{"compound": "Ti2TaNb", "space_group": "Pmm2", "system": "1:1 superlattice", "method": "LDA", "remark": "doubtful: it includes the strain energy of another functional's geometry", "heat of formation [eV/atom]": 0.1}
{"compound": "HfFeIrGa", "space_group": "F-43m", "method": "HSE06", "calculated bandgap [eV]": 1.1}
{"compound": "HfSSe", "system": "sheet", "method": "PBE0@PBE", "electron affinity (EA) [eV]": 4.3}
{"compound": "Pd2AlGa", "space_group": "P4/mmm", "system": "1 + 1 superlattice", "method": "TM", "average volume per atom [Å³/atom]": 14}
{"compound": "Mg4Co2Zn3Cd3", "space_group": "R-3m", "system": "2 + 2 superlattice", "method": "r²SCAN", "D(E) averaged from about 0.4 eV below to about 0.4 eV above EF [states/eV per atom]": 0.434, "degree of spin polarisation around EF [%]": -45.04}
{"compound": "Hf2Sn2S7Te", "space_group": "Cm", "method": "r²SCAN+D3(BJ)", "calculated bandgap [eV]": 0.0}
{"compound": "Zr2HfGeO8", "space_group": "I-4", "system": "1:1 superlattice", "method": "DD-RSH-CAM", "calculated bandgap [eV]": 7.0}
{"compound": "W2Co5Ir5", "space_group": "Pmma", "system": "2:2 superlattice", "method": "PBEsol", "remark": "doubtful", "net spin moment [μ_B/atom]": 0.2}
{"compound": "AuCuAgS2", "space_group": "Pmmn", "system": "2:2 superlattice", "method": "r²SCAN", "remark": "doubtful: this method may have relaxed the cell to another structure than the given one", "average volume per atom [Å³/atom]": 19}
{"compound": "In2AlGaN3As", "space_group": "P3m1", "system": "1 + 1 superlattice", "method": "MS2", "D(E) averaged from about 0.4 eV below to about 0.4 eV above EF [states/eV per atom]": 0.073}
{"compound": "BaCuSi2", "space_group": "Cmcm", "method": "r²SCAN+D4", "D(E) averaged from about 0.4 eV below to about 0.4 eV above EF [states/eV per atom]": 0.408}
{"compound": "Sr2OTe", "space_group": "P4/nmm", "method": "HSE06", "remark": "doubtful: two programs disagree under PBEsol", "calculated bandgap [eV]": 2.8}
{"compound": "TiPd2", "space_group": "I4/mmm", "method": "PBEsol", "heat of formation [eV/atom]": -0.6}
{"compound": "MgYAu2Zn2", "space_group": "P-3m1", "method": "LDA", "D(E) averaged from about 0.4 eV below to about 0.4 eV above EF [states/eV per atom]": 0.473}
{"compound": "BaSrMgZnN", "space_group": "Pmmm", "system": "3 + 3 superlattice", "method": "HSE12", "calculated bandgap [eV]": 0.0}
{"compound": "monoclinic Cu2GeS3", "method": "PBEsol", "average volume per atom [Å³/atom]": 18}
{"compound": "CaF2-type PtAl2", "lab value": "formation enthalpy = -252 kJ/mol (quoted from the de Boer and Pretorius compilations)", "method": "RPA@r²SCAN", "heat of formation [eV/atom]": -0.9}
{"compound": "lautite (CuAsS)", "lab value": "volume = 19.35 Å³/atom (298 K, diffraction)", "method": "PBEsol", "average volume per atom [Å³/atom]": 19}
{"compound": "Cu6InSn", "space_group": "P4/nmm", "system": "2:2 superlattice", "method": "r²SCAN", "calculated bandgap [eV]": 0.0}
{"compound": "ZnCoPd6", "space_group": "P-3m1", "system": "2:2 superlattice", "method": "optPBE-vdW", "remark": "doubtful: it includes the strain energy of another functional's geometry", "heat of formation [eV/atom]": -0.1}
{"compound": "NbVRu3Ge2", "space_group": "R3m", "system": "1:1 superlattice", "method": "PET-OMat-S (machine-learned potential)", "elastic stiffness c44 [GPa]": 81.23, "largest normal-mode wavenumber at the simulation cell's Brillouin-zone center [cm-1]": 251.4, "Poisson's ratio νH in the Hill approximation": 0.321, "polycrystalline longitudinal sound velocity [km s⁻¹]": 5.929, "speed of sound (shear waves, polycrystal) [km s⁻¹]": 3.044, "Debye characteristic temperature from elastic data [K]": 407.8}
{"compound": "LiLa2AuO2TeS", "space_group": "Pm", "system": "2 + 2 superlattice", "method": "HSE06", "calculated bandgap [eV]": 2.2}
{"compound": "delta′-NbN", "space_group": "P63/mmc", "lab value": "volume = 10.55 Å³/atom (diffraction)", "method": "PBEsol", "average volume per atom [Å³/atom]": 10}
{"compound": "Pt3Rh3Mg4In2", "space_group": "P4/mmm", "system": "1 + 1 superlattice", "method": "HSE12", "average volume per atom [Å³/atom]": 16}